GdFe2 (Fd-3m): calculated and measured properties

### Formation energy
| source | value | notes |
|---|---|---|
| DFT-PBEsol | -0.066 eV/atom | calculated |
| expt. | -34.79 kJ/mol, or -0.1202 eV/atom | formation enthalpy, 298 K, solution calorimetry in molten Al |
| expt. | -35 kJ/mol, or -0.12 eV per atom | formation enthalpy, at 298 K, by solution calorimetry |